Measurements on CaWO4 (I41/a) find a = 5.242, c = 11.372 Å (scheelite, 298 K, X-ray diffraction) and a density of 6.1 g/cm³ (scheelite, single crystal). We ran DFT-r2SCAN on scheelite CaWO4 and found that its lattice constant a is 5.258 Å, its c-axis lattice parameter is 11.36 Å, its ρ_calc is 6.088 g/cm³, its average distance from each atom to its closest neighbor is 1.906 Å and its shortest interatomic distance involving W is 1.799 Å.
When orthorhombic ordered Ga0.25Al0.75Sb0.75As0.25 (Pmm2) is calculated with DFT-r2SCAN, the lattice constant a is 4.283 Å, the lattice constant b is 8.567 Å, the c-axis lattice parameter is 6.028 Å, the ρ_calc is 4.436 g/cm³ and the average distance from each atom to its closest neighbor is 2.571 Å.
We ran DFT-r2SCAN on rhombohedral ordered In0.5Ga0.5As0.25P0.75 (R3m) (at a pressure of 1 GPa) and found that its lattice constant a is 4.018 Å, its c-axis lattice parameter is 40.30 Å, its ρ_calc is 4.746 g/cm³, its average distance from each atom to its closest neighbor is 2.377 Å, its shortest bond length from P to its first coordination sphere is 2.186 Å and its maximum distance from P to its first-shell neighbors is 2.450 Å.
When orthorhombic Hf2PdSi2 (Immm) is calculated with DFT-r2SCAN, the lattice constant a is 3.792 Å, the lattice constant b is 5.371 Å, the c-axis lattice parameter is 8.090 Å, the ρ_calc is 10.47 g/cm³, the average distance from each atom to its closest neighbor is 2.534 Å and the shortest bond length from Si to its first coordination sphere is 2.349 Å.
Experimentally, TiPt3 (L1_2, Pm-3m) at ambient pressure has a = 3.916 Å. We ran DFT-r2SCAN on Cu3Au-type TiPt3 (at a pressure of 12 GPa) and found that its lattice constant a is 3.866 Å, its ρ_calc is 18.19 g/cm³, its average distance from each atom to its closest neighbor is 2.734 Å, its shortest bond length from Pt to its first coordination sphere is 2.734 Å, its maximum distance from Pt to its first-shell neighbors is 2.734 Å and its relative volume variation is -4.109 %.
When monoclinic ordered LaP0.25As0.25Sb0.5 (P2/m) is calculated with DFT-r2SCAN, the lattice constant a is 7.751 Å, the lattice constant b is 4.475 Å, the c-axis lattice parameter is 7.809 Å, the ρ_calc is 5.880 g/cm³, the average distance from each atom to its closest neighbor is 3.132 Å and the conventional unit cell angle β is 109.3 degrees.
In the lab, Cd2V2O7 (C2/m) shows a = 7.079, c = 4.976 Å (powder X-ray diffraction, on the paper's own axes). When Cd2V2O7 (C2/m) is calculated with DFT-r2SCAN, the lattice constant a is 7.058 Å, the lattice constant b is 9.063 Å, the c-axis lattice parameter is 5.006 Å, the ρ_calc is 4.669 g/cm³, the average distance from each atom to its closest neighbor is 1.808 Å and the conventional unit cell angle β is 102.9 degrees.
When trigonal InGa2N3 (P3m1) ((0001) plane strained biaxially by +1.2%) is calculated with DFT-r2SCAN, the lattice constant a is 3.338 Å, the c-axis lattice parameter is 8.101 Å, the ρ_calc is 6.293 g/cm³, the average distance from each atom to its closest neighbor is 1.978 Å, the shortest bond length from Ga to its first coordination sphere is 1.924 Å and the maximum distance from Ga to its first-shell neighbors is 2.020 Å.
We ran DFT-r2SCAN on trigonal La2S2Te (P-3m1) and found that its lattice constant a is 4.740 Å, its c-axis lattice parameter is 7.852 Å, its ρ_calc is 5.104 g/cm³ and its average distance from each atom to its closest neighbor is 2.961 Å.
When hexagonal Ti2NbMoN4 (P-6m2) is calculated with DFT-r2SCAN, the lattice constant a is 2.902 Å, the c-axis lattice parameter is 11.06 Å, the ρ_calc is 7.013 g/cm³ and the average distance from each atom to its closest neighbor is 2.161 Å.
As measured, MnCo2Ge (Fm-3m) has a = 5.743 Å (L2_1 Heusler, bulk). When Heusler MnCo2Ge is calculated with DFT-r2SCAN, the lattice constant a is 5.685 Å, the ρ_calc is 8.871 g/cm³, the average distance from each atom to its closest neighbor is 2.462 Å, the shortest bond length from Mn to its first coordination sphere is 2.462 Å and the maximum distance from Mn to its first-shell neighbors is 2.462 Å.
We ran DFT-r2SCAN on tetragonal Hf2Pt2AlSb (I-42d) and found that its lattice constant a is 6.267 Å, its c-axis lattice parameter is 12.53 Å, its ρ_calc is 12.09 g/cm³ and its average distance from each atom to its closest neighbor is 2.667 Å.
We ran DFT-HSE06 on trigonal InAl5AsSb5 (P3m1) and found that its lattice constant a is 4.357 Å, its c-axis lattice parameter is 21.29 Å, its ρ_calc is 4.428 g/cm³, its average distance from each atom to its closest neighbor is 2.633 Å, its shortest bond length from Al to its first coordination sphere is 2.457 Å and its maximum distance from Al to its first-shell neighbors is 2.671 Å.
We ran DFT-HSE06 on BaSr3O4 (Cmmm) and found that its lattice constant a is 7.447 Å, its lattice constant b is 10.52 Å, its c-axis lattice parameter is 3.716 Å, its ρ_calc is 5.296 g/cm³ and its average distance from each atom to its closest neighbor is 2.605 Å.
We ran DFT-r2SCAN on tetragonal LaLuV2O8 (I-4m2) and found that its lattice constant a is 7.247 Å, its c-axis lattice parameter is 6.376 Å, its ρ_calc is 5.392 g/cm³, its average distance from each atom to its closest neighbor is 1.819 Å, its shortest bond length from La to its first coordination sphere is 2.396 Å and its maximum distance from La to its first-shell neighbors is 2.539 Å.
When tetragonal ordered Hf1.5Zr0.5Sn (P-4m2) ((001) plane strained biaxially by -1.5%) is calculated with DFT-r2SCAN, the lattice constant a is 4.083 Å, the c-axis lattice parameter is 7.944 Å, the ρ_calc is 10.84 g/cm³, the average distance from each atom to its closest neighbor is 2.905 Å, the shortest bond length from Zr to its first coordination sphere is 2.887 Å and the maximum distance from Zr to its first-shell neighbors is 3.011 Å.
We ran DFT-PBEsol on tetragonal CaLa2InS (P4/mmm) and found that its lattice constant a is 5.468 Å, its c-axis lattice parameter is 5.212 Å, its ρ_calc is 4.953 g/cm³ and its average distance from each atom to its closest neighbor is 2.891 Å.
When monoclinic LaAs2P (Pm) is calculated with DFT-r2SCAN, the lattice constant a is 4.236 Å, the lattice constant b is 4.034 Å, the c-axis lattice parameter is 5.923 Å, the ρ_calc is 5.583 g/cm³, the average distance from each atom to its closest neighbor is 2.528 Å and the conventional unit cell angle β is 110.0 degrees.
Experimentally, unstrained Ba2IrO4 (K2NiF4-type layered perovskite, tetragonal, I4/mmm) has a = 4.03, c = 13.333 Å. We ran DFT-r2SCAN on tetragonal Ba2IrO4 (I4/mmm) ((110) plane strained biaxially by -0.5%) and found that its lattice constant a is 4.008 Å, its c-axis lattice parameter is 13.29 Å, its ρ_calc is 8.259 g/cm³, its average distance from each atom to its closest neighbor is 2.206 Å, its shortest bond length from Ba to its first coordination sphere is 2.658 Å and its maximum distance from Ba to its first-shell neighbors is 2.849 Å.
When trigonal W2CrSe4Te2 (P3m1) is calculated with r2SCAN+rVV10 (remark: not the ground state; doubtful), the lattice constant a is 3.346 Å, the c-axis lattice parameter is 20.77 Å, the ρ_calc is 8.170 g/cm³, the average distance from each atom to its closest neighbor is 2.557 Å, the shortest bond length from Se to its first coordination sphere is 2.540 Å and the maximum distance from Se to its first-shell neighbors is 2.541 Å.
When unstrained YbNi4Cd (F-43m) is measured, a = 6.983 Å. We ran DFT-r2SCAN on cubic YbNi4Cd (F-43m) ((111) plane strained biaxially by -2%) and found that its lattice constant a is 6.874 Å, its ρ_calc is 10.65 g/cm³, its average distance from each atom to its closest neighbor is 2.542 Å, its shortest bond length from Yb to its first coordination sphere is 2.821 Å, its maximum distance from Yb to its first-shell neighbors is 3.016 Å and its (111) out-of-plane strain is 1.552 %.
When Cd3Hg2Se5 (R3m) is calculated with DFT-r2SCAN, the lattice constant a is 4.356 Å, the c-axis lattice parameter is 53.19 Å, the ρ_calc is 6.461 g/cm³, the average distance from each atom to its closest neighbor is 2.661 Å, the shortest bond length from Hg to its first coordination sphere is 2.673 Å and the maximum distance from Hg to its first-shell neighbors is 2.676 Å.
Experimentally, Sr2Cu2ZnO2Se2 (I4/mmm) has a = 4.065, c = 18.375 Å (powder neutron diffraction). When tetragonal Sr2Cu2ZnO2Se2 (I4/mmm) is calculated with DFT-r2SCAN, the lattice constant a is 4.051 Å, the c-axis lattice parameter is 18.44 Å, the ρ_calc is 6.122 g/cm³ and the average distance from each atom to its closest neighbor is 2.366 Å.
When K4H2ClBr (P2/m) is calculated with DFT-r2SCAN, the lattice constant a is 7.462 Å, the lattice constant b is 4.306 Å, the c-axis lattice parameter is 7.516 Å, the ρ_calc is 1.995 g/cm³, the average distance from each atom to its closest neighbor is 2.987 Å and the conventional unit cell angle β is 109.3 degrees.
In experiments on Li3Sb (Fm-3m), a = 6.572 Å (β, BiF3 type) and the density is 3.29 g/cm³ (β). When Li3Sb (Fm-3m) is calculated with DFT-r2SCAN, the lattice constant a is 6.532 Å, the ρ_calc is 3.398 g/cm³, the average distance from each atom to its closest neighbor is 2.828 Å and the Sb–neighbour distance averaged over the 8 closest atoms is 2.828 Å.
We ran DFT-r2SCAN on GeSi3C3Sn (Cm) (-0.5% biaxial strain in the (010) plane) and found that its lattice constant a is 6.755 Å, its lattice constant b is 6.886 Å, its c-axis lattice parameter is 5.739 Å, its ρ_calc is 4.707 g/cm³, its average distance from each atom to its closest neighbor is 1.995 Å and its shortest bond length from Ge to its first coordination sphere is 2.245 Å.
When orthorhombic LaCoC2 (Amm2) is calculated with DFT-PBEsol, the lattice constant a is 3.901 Å, the lattice constant b is 4.518 Å, the c-axis lattice parameter is 6.010 Å, the ρ_calc is 6.956 g/cm³ and the average distance from each atom to its closest neighbor is 1.866 Å.
When InGa2P2Sb (Imm2) (-1.5% uniaxial strain along [010]) is calculated with DFT-HSE06, the lattice constant a is 4.093 Å, the lattice constant b is 4.068 Å, the c-axis lattice parameter is 17.69 Å, the ρ_calc is 4.937 g/cm³, the average distance from each atom to its closest neighbor is 2.468 Å and the shortest bond length from Ga to its first coordination sphere is 2.417 Å.
We ran DFT-r2SCAN on orthorhombic In7N3As3Sb (Imm2) ([001] axis strained uniaxially by -0.8%) and found that its lattice constant a is 4.037 Å, its lattice constant b is 4.057 Å, its c-axis lattice parameter is 39.07 Å, its ρ_calc is 6.188 g/cm³, its average distance from each atom to its closest neighbor is 2.411 Å and its shortest bond length from N to its first coordination sphere is 2.216 Å.
In experiments on unstrained TiPd3 (Pm-3m), a = 3.82 Å (diffraction). When L12 TiPd3 ([111] axis strained uniaxially by +1.5%) is calculated with DFT-r2SCAN, the lattice constant a is 3.903 Å, the ρ_calc is 10.25 g/cm³, the average distance from each atom to its closest neighbor is 2.743 Å, the shortest bond length from Ti to its first coordination sphere is 2.743 Å, the maximum distance from Ti to its first-shell neighbors is 2.777 Å and the strain averaged over the two transverse directions is -0.358 %.
In experiments on unstrained Ti3Cu4 (tetragonal, I4/mmm), a = 3.13, c = 19.94 Å. We ran DFT-r2SCAN on Ti3Cu4 (I4/mmm) (-1% biaxial strain in the (001) plane) and found that its lattice constant a is 3.083 Å, its c-axis lattice parameter is 19.99 Å, its ρ_calc is 6.951 g/cm³, its average distance from each atom to its closest neighbor is 2.561 Å, its shortest bond length from Ti to its first coordination sphere is 2.600 Å and its maximum distance from Ti to its first-shell neighbors is 3.176 Å.
When tetragonal Li2HgBr4 (P-42m) is calculated with DFT-r2SCAN, the lattice constant a is 5.929 Å, the c-axis lattice parameter is 5.810 Å, the ρ_calc is 4.343 g/cm³ and the average distance from each atom to its closest neighbor is 2.550 Å.